Simulation summary

We ran B3LYP on 2H-WSe$_{2}$ in No. 194 (cell and ions relaxed in r2SCAN+rVV10) (remark: it relaxed far from the starting structure) and found that its theoretical minimum direct band gap is 2.34 eV. Measurements on it find a smallest direct gap of 1.69 eV (0 K, reflectance of the A exciton).

When RbSb in P212121 (on the r2SCAN+rVV10 structure) is calculated with G0W0@r²SCAN, the theoretical minimum direct band gap is 1.54 eV. Measurements on it find a band gap of 0.88 eV.